rSCAN predicts that Y2GeSiO7 in Cm has an average electron effective mass of 0.49 m₀. LDA gives ScGaN2 in P3m1 (+5.4% shear strain between [11-20] and [0001]) an average electron effective mass of 0.27 m₀. PBEsol gives zinc selenite in Pbca (under uniaxial strain of +2.25% in the [100] direction, other dimensions fixed) (remark: doubtful: the k-points may have missed a band edge, or a crossing of bands) an average electron effective mass of 0.92 m₀. BLYP predicts that ZnCd2MgS4 in P3m1 has an average electron effective mass of 0.18 m₀. r²SCAN predicts that Sr2PbZrO6 in Fm-3m (at 7.5 GPa) has an average electron effective mass of 0.39 m₀. PBE gives GaInZn4O7 in P63/mmc (ε_biax = +2.4% in the (0001) plane) an average electron effective mass of 0.16 m₀. PBE predicts that Hf2In2O7 in C2/m (+2.25% shear deformation between [010] and [100]) has an average electron effective mass of 0.47 m₀. mBJ gives NbTaLi2O6 in R-3 (+2% biaxial strain in (0001), no Poisson relaxation) an average electron effective mass of 0.78 m₀. r²SCAN predicts that GeZr2TiO8 in P-4m2 (in the HfZr2TiO8 lattice) has an average electron effective mass of 0.38 m₀. rev-vdW-DF2 predicts that SbAlO3 in P4mm (pressure: 2 GPa) has an average electron effective mass of 0.33 m₀. PBEsol gives ordered In0.25Al0.75N in P3m1 (ε_biax = +2% in the (0001) plane) an average electron effective mass of 0.26 m₀. PBE gives ScGaAlN3 in I4mm (+1.5% uniaxial strain along [110]) (remark: doubtful) an average electron effective mass of 0.29 m₀. PBE gives half-Heusler NiScSb in F-43m (remark: doubtful: the gap is so narrow that the bands may be inverted) an average electron effective mass of 0.84 m₀. r²SCAN gives Al2BiLaO6 in P42/mcm (pressure: 12 GPa) an average electron effective mass of 0.48 m₀. PBEsol predicts that SnZn2GeO6 in R3 (+1.5% [0001] uniaxial strain) has an average electron effective mass of 0.19 m₀. LDA predicts that SnTiSr2O6 in Pmm2 (pressure: 7.5 GPa) (remark: doubtful) has an average electron effective mass of 0.73 m₀. LAK gives SrCaAsI in Pmm2 (+1% biaxial strain in the (001) plane, other dimensions held) an average electron effective mass of 0.31 m₀. PBEsol gives 24R-silicon carbide in R3m (ε_biax = +1.5% in the (0001) plane) an average electron effective mass of 0.42 m₀. In the lab, unstrained SiC (alpha, wurtzite, P63mc) shows an electron mass of 0.6 m_e (300 K). PBE gives HfGeSi4N8 in F-43m an average electron effective mass of 0.28 m₀. PBE gives SnZrPb2O6 in P4mm an average electron effective mass of 0.42 m₀. PW91 predicts that scandium aluminate in R32 (in the InAlO3 lattice) (remark: doubtful) has an average electron effective mass of 1.21 m₀. PBE predicts that cubic hafnium oxide has an average electron effective mass of 0.85 m₀. PBE gives TiSn3S8 in R-3m an average electron effective mass of 0.64 m₀. MS2 predicts that titanium orthosilicate in C2 (remark: doubtful) has an average electron effective mass of 6.36 m₀. PBE+D3 gives CdI2-type magnesium iodide (remark: doubtful) an average electron effective mass of 0.49 m₀. r²SCAN gives lithium bismuthate in R-3 an average electron effective mass of 0.39 m₀. PBEsol gives WMoCaSrO8 in I-4 (remark: doubtful) an average electron effective mass of 2.80 m₀. TASK gives PbHgCaSe3 in P-6 an average electron effective mass of 0.64 m₀. GLLB-SC predicts that Li2HfWO6 in R3 (+3.6% uniaxial strain along [0001]) (remark: doubtful) has an average electron effective mass of 1.88 m₀. WC predicts that a sheet of PbBi2Se4 (+3% uniaxial strain in its plane, at right angles to a shortest lattice vector, other dimensions held) has an average electron effective mass of 0.11 m₀. PBEsol predicts that α-Ga2O3 in R-3c (+1.2% uniaxial strain along [11-20]) has an average electron effective mass of 0.22 m₀. Experimentally, Ga2O3 (alpha (corundum, rhombohedral), R-3c) has an electron mass of 0.316 m_e (film, along c, infrared ellipsometry). PBE+D3 gives TlLuPI in R3m an average electron effective mass of 0.59 m₀.